## AlBNP in Pmm2, (010) plane strained biaxially by -3%
DFT (PBEsol) results
V/N: 10.8 Å3/atom

## ordered LaAg3Al0.5Ga1.5 in P-6m2
PET-OMat-S (machine-learned potential) results
wavenumber of the lowest-lying optical phonon at the Brillouin zone centre (negative if imaginary): 48.07 cm^-1

## AuAg2 in C2/m, (001) plane strained biaxially by -2.25%, remaining dimensions unchanged
CHGNet 0.3.0 (machine-learned potential) results
wavenumber of the lowest-lying optical phonon at the Brillouin zone centre (negative if imaginary): 48.17 cm^-1

## Sr6Te2S3Se in C2
DFT (PBEsol) results
hole conductivity effective mass (directional harmonic mean): 0.443 m₀
G_VRH: 28.06 GPa
Hill Young's modulus E_H: 69.42 GPa
max. Γ phonon freq. (computed cell): 224.7 cm^-1
energy of mixing ΔE_mix (reference states: Sr6S5Se and Sr6Te5Se, both in space group C2/m): 37.20 meV per atom
Voigt-Reuss-Hill Poisson ratio ν_VRH: 0.237

## IrPTe in Pca21
DFT (PBEsol) results
V/N: 18.3 Å3/atom

## ScAl2Si2 in P-3m1
vdW-DF-cx results
calculated band gap: 0.00 eV

## rock-salt MgTe, (001) plane strained biaxially by +1.5%
hybrid DFT (HSE06) results
calculated band gap: 0.90 eV
measured: unstrained MgTe (phase not stated): band gap 3.49 eV

## Cd5OS4 in I-4m2
r²SCAN+D3(BJ) results
heat of formation: -0.89 eV atom⁻¹

## TiNiSi4 in R-3m, +1.5% uniaxial strain along [11-20]
PET-OMat-S (machine-learned potential) results
wavenumber of the lowest-lying optical phonon at the Brillouin zone centre (negative if imaginary): 150.7 cm^-1

## MgSb2O6 in C2/m
r²SCAN+D3(BJ) results
heat of formation: -1.78 eV atom⁻¹
measured: MgSb2O6 (P42/mnm): formation enthalpy -1733 kJ/mol (at 298 K, from the Gibbs energy and entropy)

## CuC2N3 in Cmcm, (010) plane strained biaxially by -1%
rVV10 results
remark: doubtful: it relaxed to a cell whose proportions differ from the given one's by over 8%
wavenumber of the lowest-lying optical phonon at the Brillouin zone centre (negative if imaginary): -27.21 cm^-1

## CaMgY4O8 in Amm2
r²SCAN+D3(BJ) results
heat of formation: -3.54 eV atom⁻¹

## Ca2SrCl6 in P-62m
hybrid DFT (HSE06) results
crystal density: 2.918 g/cm^3
mean nearest-neighbor separation: 2.887 Å
length of lattice vector a: 7.466 Å
lattice constant c: 4.485 Å
average first-shell bond length around the Cl site: 3.278 Å

## gray tin (Sn), [110] axis strained uniaxially by -3%
v2-sregTM results
average DOS within approximately ±0.2 eV of the Fermi level: 0.046 states/eV per atom

## TaRh4Al5 in P4/mmm
SevenNet-0 (machine-learned potential) results
heat of formation: -0.97 eV atom⁻¹

## Na2ClBr in R-3m
DSH results
calculated band gap: 7.31 eV

## Ru in Fmm2
LDA (VWN) results
remark: doubtful: it includes the strain energy of another functional's geometry
energy with respect to the hexagonal close-packed structure: 122.0 meV per atom

## InAlP2 in P3m1, +1.5% biaxial strain in the (0001) plane
DFT (PBEsol) results
remark: without LO-TO splitting
top zone-centre optical mode: 405 cm^-1

## ordered Ba0.5Sr0.5ICl in R3m
hybrid DFT (HSE06) results
remark: doubtful
electron effective mass: 0.75 m₀

## Hf4AuGeC2 in P-6m2
optB86b-vdW results
heat of formation: -0.85 eV atom⁻¹

## YSc3Hf4Ag4 in Cm
r²SCAN+SOC results
average DOS within approximately ±0.4 eV of the Fermi level: 0.811 states/eV per atom

## MoNi2Ru in P4/mmm
WC results
average DOS within approximately ±0.2 eV of the Fermi level: 1.591 states/eV per atom
⟨v_F⟩: 2.555 10⁵ m/s

## TiFe3Al2 in P4/mmm
hybrid DFT (HSE06) results
magnetization M: 0.41 μB/atom

## ordered Sn0.5Ge0.5S0.5Se0.5 in R3m
DFT (PBEsol) results
remark: doubtful: it relaxed to a cell whose proportions differ from the given one's by over 8%; without LO-TO splitting
top zone-centre optical mode: 204 cm^-1

## Be4IrAl in F-43m
hybrid DFT (HSE06) results
calculated band gap: 1.19 eV

## TaMoS3Te in P3m1, (0001) plane strained biaxially by +2%, remaining dimensions unchanged
r²SCAN+SOC results
remark: doubtful: a missing or small moment may come from starting with too little spin, or none
magnetization M: 0.01 μB/atom

## InAl4N2P3 in R3m
DFT (PBEsol) results
remark: without LO-TO splitting
top zone-centre optical mode: 697 cm^-1

## PtRh2Al4 in Cmmm
rev-vdW-DF2 results
average DOS within approximately ±0.2 eV of the Fermi level: 0.337 states/eV per atom

## TiVPd8 in P4/m
DFT (r2SCAN) results
crystal density: 10.66 g/cm^3
mean nearest-neighbor separation: 2.737 Å
length of lattice vector a: 6.181 Å
lattice constant c: 3.873 Å
average nearest-neighbor distance around Ti (CN = 12): 2.748 Å
average nearest-neighbor distance around V (CN = 12): 2.753 Å

## SrCrF6 in R-3
vdW-DF-cx results
magnetization M: 0.25 μB/atom

## CdHg2Mn2O5 in R3m
DFT (LDA) results
magnetization M: 0.93 μB/atom

## Cd2GeSiAs4 in I-4, at 3 GPa
PET-OMAD-S (machine-learned potential) results
wavenumber of the lowest-lying optical phonon at the Brillouin zone centre (negative if imaginary): 34.77 cm^-1